Calculated properties

* Sr2SCl2 in Ibam, orthorhombic: MACE-MPA-0 (machine-learned potential) cell volume per atom 34.6 Å³ per atom
* WMoS3Se in P3m1, +2% biaxial strain in the (0001) plane: optB88-vdW cell volume per atom 19.6 Å³ per atom
* rock-salt MgS in Fm-3m, -2% biaxial strain in the (001) plane: PET-OMAD-S (machine-learned potential) cell volume per atom 16.8 Å³ per atom; vs measured: unstrained MgS (Fm-3m): volume 17.61 Å³/atom (diffraction)
* Al in Fm-3m: r²SCAN+D3(BJ) cell volume per atom 15.6 Å³ per atom; vs measured: volume 16.60 Å³/atom (diffraction)